First-principles data

[PBEsol] AlInCu₂O₄ [C2/m, no. 12], under biaxial strain of +0.5% in the (010) plane: E_strain = 0.579 meV per atom, half-trace of the in-plane stress tensor (compression negative) = 1.786 GPa
[LDA] hexagonal-diamond Ge [P63/mmc]: volume per atom = 22.6 Å³/atom; vs experiment: Ge (Fd-3m): volume = 22.63 Å³/atom (diffraction)
[r2SCAN] WSnCu₂O₆ [R-3, no. 148] (remark: doubtful): orientationally averaged effective hole mass (harmonic average) = 4.126 m_e
[PET-OMat-S (machine-learned potential)] Zr₂CSn MAX phase, under biaxial strain of +1.5% in the (0001) plane: volume per atom = 18.6 Å³/atom
[PBE] LaRh3 [R-3m], at 12 GPa: electronic density of states near the Fermi level (within about 0.4 eV) = 0.879 states/eV per atom
[PBE] NiPtTe2 [P-3m1]: electronic density of states near the Fermi level (within about 0.2 eV) = 0.648 states/eV per atom, average Fermi velocity = 5.080 10⁵ m/s
[PBE] MoW₇ [P-4m2, no. 115], -0.8% [001] uniaxial strain: mean transverse strain ε_trans = 0.163 %
[PW91] Mn₂ScNaO₆ [I-42m, no. 121] (remark: not the ground state): largest local spin magnetic moment μ_spin = 2.596 μ_B
[MS2] Al₃Ga₂Sb₄As [Imm2, no. 44]: formation energy per atom = -0.24 eV atom⁻¹
[PBE] CrZrMoN₃ [P3m1, no. 156] (remark: not the ground state): magnetization M = 0.00 μB/atom
[PBEsol] FeZrCaSrO₆ [F-43m, no. 216] (remark: doubtful: it includes the strain energy of another functional's geometry): formation energy per atom = -2.66 eV atom⁻¹
[r2SCAN] K₃PCl₆ [Fm-3m, no. 225]: orientationally averaged effective hole mass (harmonic average) = 1.501 m_e
[PBEsol] collapsed tetragonal Ca122 [I4/mmm, no. 139], under biaxial strain of -2.4% in the (110) plane: a-axis lattice constant = 3.917 Å, lattice constant c = 9.949 Å, volumetric mass density = 6.568 g cm⁻³, mean nearest-neighbor separation = 2.421 Å, shortest center-to-vertex distance in the As coordination polyhedron = 2.269 Å, longest As bond length in the first coordination shell = 2.269 Å; vs experiment: unstrained CaFe2As2 (tetragonal, I4/mmm): a = 3.872, c = 11.73 Å (297 K)
[LDA] Fe3Mn [P4/mmm]: magnetization M = 1.74 μB/atom
[LAK] CsI (cesium iodide) [Fm-3m, no. 225], under biaxial strain of -1.5% in the (001) plane: E_strain = 3.155 meV per atom, half-trace of the in-plane stress tensor (compression negative) = -0.561 GPa
[CHGNet 0.3.0 (machine-learned potential)] Ag2Cu3NiSn2 [Amm2], -2% biaxial strain in the (001) plane: volume per atom = 16.1 Å³/atom
[rigid-ion Morse (force field)] NiNd₂O₄ [I4/mmm, no. 139], P = 9 GPa (remark: not the ground state): volume per atom = 12.7 Å³/atom; vs experiment: NiNd2O4 (I4/mmm) at ambient pressure: volume = 12.96 Å³/atom (diffraction)
[PBEsol] In4GaP5 [Imm2], +1.5% uniaxial strain along [001]: a-axis lattice constant = 4.070 Å, cell length b = 20.38 Å, lattice constant c = 5.877 Å, volumetric mass density = 4.661 g cm⁻³, mean nearest-neighbor separation = 2.473 Å, shortest center-to-vertex distance in the In coordination polyhedron = 2.532 Å
[LDA] NbTaAs₂ [Imm2, no. 44]: compression modulus = 193 GPa
[WC] LiInSe₂ (LISe) [Pna2₁, no. 33], under biaxial strain of -2% in the (010) plane: average electron effective mass = 0.21 m_e
[r2SCAN+rVV10] CuAl₂ [P-3m1, no. 164], under biaxial strain of +2.4% in the (0001) plane (remark: doubtful): average Fermi velocity = 10.23 10⁵ m/s
[PBE0] TaGaCd₂As₄ [Pmm2, no. 25]: calculated band gap Eg = 1.13 eV
[PBEsol] In2GaP3 [I-4m2], -3% biaxial strain in the (001) plane: lowest Γ-point phonon frequency excluding acoustic modes (imaginary reported as negative) = 57.40 cm^-1
[r2SCAN] W₃GeSi₅ [Fmm2, no. 42]: a-axis lattice constant = 4.573 Å, cell length b = 13.72 Å, lattice constant c = 7.862 Å, volumetric mass density = 10.30 g cm⁻³, mean nearest-neighbor separation = 2.590 Å, shortest center-to-vertex distance in the Si coordination polyhedron = 2.580 Å